Computed values

We ran HSE06 hybrid DFT on hcp Ni (space group P63/mmc) (+3% shear strain between [1-100] and [11-20]) (remark: doubtful: the cell isn't fully relaxed) and found that its DOS near EF (about ±0.2 eV) is 0.381 states/eV per atom, its spin polarisation of the electronic states near the Fermi level is -43.09 %, its largest local magnetic moment (spin contribution) is 0.966 μB, its strain energy is 46.12 meV per atom and its shearing stress is 11.68 GPa. As measured, unstrained Ni (Fm-3m) has an ordered moment of 0.6 μB (for Ni, reduced to saturation at 0 K).
We ran PET-OMAD-S (machine-learned potential) on orthorhombic SrCaZnAs2 (space group Cmc2_1) ((100) biaxial strain, ε = +1.6%) and found that its strain energy is 3.036 meV per atom and its avg. in-plane stress (+ = tension) is 1.224 GPa.